Q: What does PBE give for α-Ca (at p = 8 GPa)?
A: The mean atomic volume is 31.5 Å³/atom.
When Ca (Fm-3m) at ambient pressure is measured, the volume is 43.93 Å³/atom (298 K, diffraction).